Computed values

When cubic Mn1 O1 Zr3 [Pm-3m] is calculated with SCAN+rVV10, the volume is 17.4 Å³ per atom.
We ran rVV10 on As2S3 [Pnma] and found that its volume is 22.7 Å³ per atom. In experiments on As2S3 (P21/c), the volume is 23.14 Å³/atom (diffraction).
We ran DFT-PBEsol on hexagonal Al3 Ge2 Mg3 Pd1 [P-62m] and found that its volume is 17.5 Å³ per atom.
When rhombohedral C1 W2 [R-3m] is calculated with DFT-PBEsol, the volume is 12.2 Å³ per atom.